{"compound": "Na2ZnSn2S6", "space_group": "Fdd2", "method": "r²SCAN", "V/N [A^3/atom]": 25.8, "expt.": "volume = 25.28 Å³/atom (293 K, diffraction)"}
{"compound": "frankdicksonite (barium difluoride)", "method": "revPBE+D3", "second-order elastic constant C33 [GPa]": 83.8, "second-order elastic constant C44 [GPa]": 21.9, "second-order elastic constant C66 [GPa]": 21.9, "expt.": "C44 = 25.7 GPa (298 K, adiabatic)"}
{"compound": "spinel cadmium thiochromite", "method": "MS2", "calculated direct band gap [eV]": 1.31}
{"compound": "tetragonal europium(III) vanadate", "space_group": "I41/amd", "method": "RPBE", "length of lattice vector a [Å]": 7.442, "length of lattice vector c [Å]": 6.475, "expt.": "a = 7.19, c = 6.33 Å (ZrSiO4 type)"}
{"compound": "1T-titanium(IV) selenide", "method": "vdW-DF-cx", "shear modulus of a randomly oriented polycrystal [GPa]": 28.7, "isotropic modulus of elasticity E [GPa]": 69.9, "Poisson's ratio of a randomly oriented polycrystal": 0.217, "second-order elastic constant C11 [GPa]": 117, "second-order elastic constant C12 [GPa]": 26.2, "second-order elastic constant C13 [GPa]": 17.6, "expt.": "C11 = 120 GPa, C12 = 42 GPa"}
{"compound": "Cu3N", "space_group": "Pm-3m", "method": "vdW-DF2", "E_f [eV per atom]": 0.20, "expt.": "formation enthalpy = 17.78 kcal/mol (298 K)"}
{"compound": "Na2W2O7 (disodium ditungstate)", "space_group": "Cmce", "method": "RPBE", "static dielectric constant κ": 10.1, "expt.": "static permittivity = 8.1 (ceramic, microwave frequency)"}
{"compound": "cubic Laves phase HoRh2", "method": "PBE", "E_f [eV per atom]": -0.75}
{"compound": "rock-salt hafnium(IV) carbide", "space_group": "Fm-3m", "method": "optB86b-vdW", "second-order elastic constant C33 [GPa]": 536, "second-order elastic constant C44 [GPa]": 171, "second-order elastic constant C66 [GPa]": 171, "expt.": "C44 = 180 GPa (B1 NaCl, 298 K)"}
{"compound": "pyrite-type NiS2", "space_group": "Pa-3", "method": "r²SCAN", "V/N [A^3/atom]": 15.4, "expt.": "volume = 15.33 Å³/atom (diffraction)"}
{"compound": "CeN (cerium(III) nitride)", "space_group": "Fm-3m", "method": "optB86b-vdW", "calculated electronic band gap [eV]": 0.00, "expt.": "band gap = 0 eV (a metal, no gap)"}
{"compound": "Sm2Mn3Sb4S12", "space_group": "C2/m", "method": "PBEsol", "remark": "4f moments left out", "m_spin(Mn) [μ_B]": 3.92}
{"compound": "rock-salt CsH", "space_group": "Fm-3m", "method": "r²SCAN+rVV10", "V/N [A^3/atom]": 31.0, "expt.": "volume = 32.40 Å³/atom (diffraction)"}
{"compound": "Re2O7 (perrhenic anhydride)", "space_group": "P212121", "method": "LDA", "E_f [eV per atom]": -1.76, "expt.": "formation enthalpy = -1240.1 kJ/mol, or -1.4281 eV/atom (298 K)"}
{"compound": "tetragonal CsPb2Br5", "space_group": "I4/mcm", "method": "B3LYP", "E_f [eV per atom]": -1.32}
{"compound": "Cs2SnI6", "space_group": "Fm-3m", "method": "r²SCAN0", "calculated direct band gap [eV]": 1.90}